Calculated properties

- Sn5S2Se4Te4 [P3m1]: BEEF-vdW near-Fermi-level density of states (DOS, window half-width ≈ 0.4 eV) 0.360 states/eV per atom
- IrPt4Ag3 [P3m1], +1% biaxial strain in the (0001) plane: PET-OMat-S (machine-learned potential) V/N 16.3 Å³/atom
- Pb2CdSnS4 [R-3m]: SevenNet-l3i5 (machine-learned potential) formation energy -0.49 eV atom⁻¹
- Rh3Ga [Fm-3m]: OFR2 computed energy band gap 0.00 eV
- Pr2Zr2O5S2 [I4/mmm], under an applied pressure of 5 GPa: DFT-r2SCAN magnetic moment per atom 0.36 μ_B/atom
- sulvanite Cu3NbS4 [P-43m]: revTPSS formation energy -0.49 eV atom⁻¹
- PdRu6Sn4 [P3m1], under an applied pressure of 6 GPa: DFT-PBEsol computed energy band gap 0.00 eV
- Fe3O4 [Cmcm], under an applied pressure of 5 GPa: DFT-PBEsol (remark: not the ground state) near-Fermi-level density of states (DOS, window half-width ≈ 0.4 eV) 0.904 states/eV per atom, spin polarization P close to the Fermi level -52.08 %, maximum spin magnetic moment on a single atom 3.254 Bohr magnetons [experimental value: Fe3O4 (Fd-3m) at ambient pressure: ordered moment = 3.82 μB (single crystal, for Fe, 298 K, A (tetrahedral) site, 1.2% Ti, room temperature uncertain)]
- C16H6Cl2N4 [P21/c], at 4 GPa: DFT-r2SCAN electron effective mass m* 1.64 mₑ
- CrAl2 [P6/mmm]: DFT (LDA) V/N 13.1 Å³/atom
- 87R-SiC, (11-20) plane strained biaxially by -1.2%: PET-OMat-S+D3(BJ) (machine-learned potential) V/N 10.1 Å³/atom [experimental value: unstrained SiC (R3m): volume = 10.34 Å³/atom (diffraction)]
- Y6Ru4ZnCd [P4/mmm], -1.5% uniaxial strain along [001]: DFT-r2SCAN unit-cell parameter a 3.446 Å, unit-cell edge length c 42.54 Å, ρ_calc 7.332 g cm⁻³, mean nearest-neighbour distance 2.963 Å, distance from ruthenium to the closest atom in its first coordination shell 2.901 Å, maximum distance from Ru to its first-shell neighbors 2.990 Å